First-principles data

Formula, Space group, System, Functional, Remark, Result, measured
Ca3SnSe4, R-3m, temperature: 300, "derived from AMSET without the carriers' screening of phonons (r2SCAN's bands fitted to HSE06's, with spin-orbit coupling), and from the phonons' Boltzmann equation (r2SCAN+rVV10)", -, p-type zT_max at 600 K with κ_lat extrapolated from 300 K 0.1, -
ScSbTe3, Pnma, (102) surface, r2SCAN+D4, may be polar, surface energy 0.27 J/m², -
Sc4Mg3Fe, Im-3m, -, "Meep, on r2SCAN", -, wire-grid polarizer extinction ratio at 365 nm 18.2 dB; transmittance of the wire-grid polariser at a wavelength of 365 nm 62 %, -
BaSrLuBiO6, Pc, -, "r2SCAN, of the electrons alone, at long wavelengths", -, linear birefringence 0.011; refractive index 2.124, -
orthorhombic barium indium oxide, -, "gap: G0W0, wavelength: 589, thickness: 500", G0W0@r2SCAN, -, "calculated Eg (G0W0, target gap for shifting the spectrum) 2.57 eV", "optical gap = 2.94 eV (at an unstated temperature, by diffuse reflectance spectroscopy, on a polycrystal)"
ferrous tungstate (FeWO4), P-1, element: O, harmonic phonons in HSE06 (with PBEsol+U's Born charges), -, "minimum Γ-point optical mode frequency with the HSE06 hybrid functional (imaginary modes negative) 94 cm-1; highest zone-centre mode wavenumber from HSE06 neglecting LO/TO splitting 913 cm-1; HSE06 frequency of the lowest cell-doubling zone-boundary mode (imaginary modes shown as negative) 54 cm-1; wavenumber of the largest imaginary mode at the HSE06 level (written as negative, 0 if absent) 0 cm-1; highest HSE06 phonon frequency 929 cm-1; mean phonon wavenumber at the HSE06 level 381 cm-1", FeWO4 (P2/c): highest zone-centre phonon = 875 cm⁻¹ (Raman)
Mn3SnC, Pm-3m, "j: 0.3, double counting: fixed, bands: r2scan, kelvin: 600", r2SCAN+DMFT at 600 K with J = 0.3 eV and a fixed double counting, -, relative change in ρ at one-tenth of the assumed scattering rate 46 %, -
GdZn2, Imma, -, "phonons alone in PBEsol, with the spins held in order, at 300 K", -, electron mean free path due to electron-phonon scattering at 300 K 3.1 nm; phonon contribution to the electrical resistivity at 300 K 55.06 μΩ cm, -